Task: estimate the GGA-PBEsol result for tetragonal yttrium tantalate [P-4m2].
Answer: formation energy -3.2 eV/atom
In the lab, YTaO4 (M' monoclinic, P2/c) shows a formation enthalpy of -2067 kJ/mol, or -3.571 eV/atom (powder, 298 K, oxide melt solution calorimetry with literature oxide enthalpies).

Task: estimate the r²SCAN result for orthorhombic ordered Ga0.5Al0.5 [Cmmm] (remark: doubtful: it includes the strain energy of another functional's geometry).
Answer: formation energy 0.1 eV/atom

Task: estimate the r²SCAN result for B2 CoAl [Pm-3m] (remark: doubtful: it includes the strain energy of another functional's geometry).
Answer: formation energy -0.5 eV/atom
As measured, it has a formation enthalpy of -26 kcal/mol (298 K).

Q: What does WC give for tetragonal In5AlP6 [P-4m2] (remark: doubtful: it includes the strain energy of another functional's geometry)?
A: The formation energy is -0.3 eV/atom.

Task: estimate the DFT-LDA result for CrCuAs [P-62m] (remark: not the ground state; doubtful: it includes the strain energy of another functional's geometry).
Answer: formation energy 0.3 eV/atom

Task: estimate the PET-OMat-S (machine-learned potential) result for tetragonal MgMnS2 [P-4m2].
Answer: formation energy -1.0 eV/atom

Task: estimate the SevenNet-l3i5 (machine-learned potential) result for Ag2Cu2Al3 [I4mm] (remark: doubtful: it relaxed to a cell whose proportions differ from the given one's by over 8%).
Answer: formation energy -0.1 eV/atom

Q: What does GGA-PBEsol give for Ba2OsAlO6 [Fm-3m] (remark: not the ground state)?
A: The formation energy is -2.4 eV/atom.

Task: estimate the GGA-PBE result for hexagonal YFe2Al3 [P6/mmm].
Answer: formation energy -0.3 eV/atom

Q: What does GGA-PBE give for rhombohedral ordered HgS0.8Se0.2 [R3m]?
A: The formation energy is -0.1 eV/atom.

Task: estimate the PET-OMat-S (machine-learned potential) result for orthorhombic HfNbSi2 [Pmmm].
Answer: formation energy -0.4 eV/atom

Task: estimate the optB88-vdW result for tetragonal NbH5 [I4/m] (remark: doubtful: it includes the strain energy of another functional's geometry).
Answer: formation energy 0.6 eV/atom